Simulation summary

Crystal & Space group & Case & Method & Remark & Result & observed \\
\hline
FeB-type YPt & - & uniaxially strained by +1.2% along [001] & DFT-PBEsol & - & density of states within about 0.2 eV of the Fermi level 0.591 states/eV per atom; energy relative to the unstrained cell 0.857 meV/atom; uniaxial stress, positive in tension 1.177 GPa & - \\
SiPCl & P1 & uniaxially strained by -1.6% along [001] & PBE+D3(BJ) & doubtful: it relaxed to a cell whose proportions differ from the given one's by over 8% & mean electron mass 0.84 electron masses & - \\
B1 aluminum nitride & - & - & DFT-PBE & - & Poisson's ratio (Hill average) 0.156; longitudinal speed of sound in a polycrystal 11.55 km/s; transverse speed of sound in a polycrystal 7.373 km/s; elastic Debye temperature 1187 K & AlN (P63mc): Poisson's ratio = 0.25 (ceramic, 298 K), longitudinal speed of sound = 10.79 km/s (ceramic, average over several tests, plate impact tests), transverse speed of sound = 6360 m/s, or 6.36 km/s, Debye temperature = 1150 K (298 K) \\
platinum (Pt) & - & - & DFT-PBE & - & bulk modulus 249 GPa & bulk modulus = 276.4 GPa (300 K, Vinet fit, shock compression) \\
SrBi & Cmcm & - & WC & - & density of states within about 0.2 eV of the Fermi level 0.742 states/eV per atom; mean Fermi velocity 4.225 10⁵ m/s & - \\
CuAu-type In0.5Ga0.5As & - & - & SevenNet-l3i5+D3(BJ) (machine-learned potential) & - & volume 25.7 Å³ per atom & - \\
Cs2AuScI6 & P4/mmm & - & DFT-PBE & - & energy of formation -1.20 eV per atom & - \\
CsPbCl2Br & P4/mmm & -1% uniaxial strain along [100] & revPBE & - & hole mass (harmonic mean over directions) 0.179 m_e & - \\
wolframite-type MgWO4 & P2/c & +1.6% biaxial strain in the (100) plane & DFT-PBEsol & - & volume 11.1 Å³ per atom & unstrained MgWO4 (P2/c): volume = 11.00 Å³/atom (diffraction) \\
In3BN4 & P3m1 & - & DFT (r2SCAN) & - & hole mass (harmonic mean over directions) 0.192 m_e & - \\
ordered Al2Mg0.5Zn0.5O4 & F-43m & - & DFT (r2SCAN) & - & calculated smallest direct gap 5.008 eV & - \\
δ-tungsten mononitride & - & (0001) plane strained biaxially by +0.8% & SevenNet-l3i5 (machine-learned potential) & - & energy relative to the unstrained cell 2.484 meV/atom; mean in-plane stress, positive in tension 4.716 GPa & - \\